VPtS₂Se₂ in P2/m by LDA (VWN) => net magnetic moment μ 0.19 Bohr magnetons per atom
GeBiInTe₄, freestanding sheet by rev-vdW-DF2 (remark: doubtful) => WF 4.53 eV
NaLiAs₂F₁₂ in R3̄m by HSE06@PBE => calculated energy gap 7.26 eV
LiLaBi₂ in P4/nmm, uniaxial strain ∥ [110]: +0.75% by r2SCAN => axial stress under uniaxial loading (tensile positive) 0.680 GPa
WTeO₆ in P4cc by PBEsol (remark: doubtful: the gap is so narrow that the bands may be inverted) => reciprocal of the direction-averaged inverse hole effective mass 1.656 mₑ
Sc₂MgO₄ in R3m by PBEsol => volume 12.1 Å3/atom
WSSe, sheet by HSEsol (remark: doubtful) => ionization potential (IP) 5.56 eV
WS₂ (tungsten disulfide), freestanding sheet, +1.5% in-plane biaxial strain by GFN1-xTB (tight binding) => calculated lowest direct band-gap energy E_dir 1.912 eV
WP2 in C2/m, at 3 GPa by r2SCAN => cell parameter a 8.443 Å, cell parameter along the b axis 3.170 Å, c 7.448 Å, calculated density 9.389 g/cm3, ⟨dNN⟩ 2.373 Å, shortest bond length from P to its first coordination sphere 2.171 Å; vs observed: WP2 (alpha, monoclinic OsGe2-type, C2/m): a = 8.49, b = 3.162, c = 7.456 Å (single crystal, single-crystal X-ray diffraction, on the paper's own axes); WP2 (α, C2/m) at ambient pressure: density 9.3 g/cm³
SbAlP₂ in Cm by PBEsol (remark: without LO-TO splitting) => highest Γ-point phonon frequency 430 cm^-1
NbW in Cmmm, +1.5% strain along [010], no Poisson relaxation by PET-OMat-S (machine-learned potential) => energy difference ΔE with respect to the unstrained lattice 3.571 meV per atom, axial stress under uniaxial loading (tensile positive) 4.415 GPa
BP (boron phosphide) in P6₃/mmc by r2SCAN+rVV10 => bulk modulus 73 GPa; vs observed: BP (F-43m): bulk modulus 169 GPa
CdZnSe₂ in P3m1 by LDA => structural energy difference relative to the R3m form 3.45 meV per atom
PbSi3C3Sn in Cm by rSCAN => electronic density of states near the Fermi level (within about 0.2 eV) 0.217 states/eV per atom
SnSi₂Ge₃ in Cm by PBE => bulk modulus 61 GPa
CaB₂SnO₆ in R3̄ by PBE => electron effective mass m* 0.70 mₑ
NaNbO3 in R3m, -1.5% biaxial strain in the (0001) plane by PBE => volume 12.5 Å3/atom; vs observed: unstrained NaNbO3 (Pbcm): volume 11.89 Å³/atom (diffraction)
Al₄NPAs₂ in Cm by PBEsol => modulus of rigidity (Hill average) 41.20 GPa, isotropic Young's modulus in the Voigt–Reuss–Hill (VRH) scheme 106.6 GPa, VRH Poisson's ratio 0.294, Vickers hardness (empirical model) 6.222 GPa, polycrystalline longitudinal sound velocity 6.444 km/s
In₂AlAsSb₂ in Imm2, (100) biaxial strain, ε = +2.4% by PBE+D4 => volume 31.7 Å3/atom
BaSrTi2O6 in P4mm by r2SCAN (remark: doubtful) => electron effective mass m* 0.65 mₑ
Hf2N2ClBr in Pmm2 by PBE+D3(BJ) => lowest zone-centre optic mode frequency (negative when imaginary) 58.71 cm^-1
LiMn₂O₃ in C2/c, (100) biaxial strain, ε = +3% by MACE-MPA-0 (machine-learned potential) (remark: not the ground state) => energy difference ΔE with respect to the unstrained lattice 10.51 meV per atom, average in-plane stress (σxx + σyy)/2 (tensile > 0) 5.134 GPa
PtNiGeSi in Pm, (100) biaxial strain, ε = +1% by r2SCAN+rVV10 => calculated energy gap 0.00 eV
Ta₃WSi₂ in C2 by PBE => volume 15.9 Å3/atom
GaAlO3 in R3c by MACE-MPA-0 (machine-learned potential) => lowest zone-centre optic mode frequency (negative when imaginary) 185.3 cm^-1
Y₂NBr₃ in Ibam, at p = 3 GPa by HSE06@PBE => calculated lowest direct band-gap energy E_dir 4.320 eV
RbK₃Mn₂F₁₂ in P4̄m2 by PBE+U => highest spin moment of any atom 2.970 Bohr magnetons
AgAu₃S₈ in Amm2 by TPSS => electronic density of states near the Fermi level (within about 0.4 eV) 0.298 states/eV per atom
ZrTiSe₄ in P4̄m2, at p = 2 GPa by PBE => volume 22.8 Å3/atom; vs observed: ZrTiSe4 (P2/m) at ambient pressure: volume 23.13 Å³/atom (diffraction)
Y₂CoAsO₇ in Imma by r2SCAN => net magnetic moment μ 0.00 Bohr magnetons per atom
wurtzite indium arsenide in P6₃mc, (0001) biaxial strain, ε = -1.5% by B3PW91 => calculated lowest direct band-gap energy E_dir 0.537 eV; vs observed: InAs (wurtzite, P63mc): band gap 0.48 eV (nanostructure, 10 K, polarized photocurrent spectroscopy)
Sr₂NbTiO₆ in P4/mmm by PBEsol => Debye temperature from elastic constants 621.6 K